Calculated properties

## Ti<sub>2</sub>CoMg (F-43m)
HSE results
remark: doubtful
net magnetization: 0.30 μB/atom

## Nb<sub>5</sub>Te<sub>2</sub> (I4/mmm), +2% biaxial strain in the (001) plane
r2SCAN+D3(BJ) results
remark: doubtful
strain energy: 12.18 meV per atom

## Ga<sub>4</sub>Al<sub>3</sub>P<sub>2</sub>As<sub>5</sub> (Imm2), at 4 GPa
HSE results
lattice parameter along the a axis: 3.910 Å
unit-cell parameter b: 3.910 Å
c-axis length: 38.68 Å
D<sub>calc</sub>: 4.474 g/cm^3
average distance from each atom to its closest neighbor: 2.385 Å
shortest center-to-vertex distance in the P coordination polyhedron: 2.352 Å

## Ta<sub>2</sub>NiAs (P2<sub>1</sub>/m), +2% biaxial strain in the (100) plane
MACE-MPA-0 (machine-learned potential) results
strain energy: 13.69 meV per atom
direction-averaged in-plane stress σ<sub>ip</sub> (positive for tension): 7.050 GPa

## SrHfSe<sub>3</sub> (Cmcm)
GGA-PBEsol results
harmonic mean of the directional hole effective masses: 0.381 m0

## C<sub>4</sub>H<sub>12</sub>Si (Pnma), at 8 GPa
DD-PBE0 results
computed min. direct gap: 9.447 eV

## MgLu<sub>3</sub>Rh<sub>3</sub>Zn<sub>2</sub> (Amm2)
PET-MAD-S 1.6 (machine-learned potential) results
V/N: 18.3 Å^3/atom

## ordered In<sub>0.8</sub>Al<sub>0.2</sub>P<sub>0.8</sub>Sb<sub>0.2</sub> (Imm2)
GGA-PBEsol results
computed bandgap energy: 0.28 eV

## ordered MgS<sub>0.5</sub>Te<sub>0.5</sub> (I-42d)
GGA-PBEsol results
isotropic shear modulus μ (Hill approximation): 14.45 GPa
isotropic Young's modulus in the Voigt–Reuss–Hill (VRH) scheme: 39.25 GPa
C<sub>11</sub>: 57.23 GPa
C<sub>12</sub>: 40.81 GPa
C<sub>13</sub>: 41.03 GPa

## B2 VRu (Pm-3m), +2.4% uniaxial strain along [111]
mBEEF results
V/N: 13.3 Å^3/atom
experiment: unstrained VRu (Pm-3m): volume = 13.37 Å³/atom (diffraction)

## Sn3S5Te (P3m1), on the lattice of Zr3S5Te
HSE06+D3(BJ) results
density of states within about 0.2 eV of the Fermi energy: 0.102 states/eV per atom

## ordered Mg<sub>0.5</sub>Zn<sub>0.5</sub>S<sub>0.875</sub>Se<sub>0.125</sub> (P3m1)
DFT-LDA results
remark: doubtful: it includes the strain energy of another functional's geometry
enthalpy of formation: -1.14 eV atom⁻¹

## LaIrAl (P-62m)
GGA-PBEsol results
enthalpy of formation: -0.77 eV atom⁻¹

## AlSeF (C2/m)
GGA-PBEsol results
remark: doubtful: it includes the strain energy of another functional's geometry
enthalpy of formation: -1.86 eV atom⁻¹

## TiCu<sub>3</sub> (Pm-3m)
PBEsol+DMFT results
largest persistent d-electron local moment in the paramagnet: 0.802 μB
largest instantaneous d-electron local moment: 1.794 μB
quasi-particle mass in units of the bare band mass: 1.456

## CuNbO3 (C2/m)
MACE-MPA-0 (machine-learned potential) results
enthalpy of formation: -2.04 eV atom⁻¹